{"formula": "delta-yttrium dihydride", "xc": "optB88-vdW", "volume per atom [Å3/atom]": 11.5, "lab value": "volume 11.71 Å³/atom (diffraction)"}
{"formula": "Zn4Hg3S6Se", "sg": "R3m", "case": "at 1 GPa", "xc": "r²SCAN", "calculated bandgap [eV]": 0.33}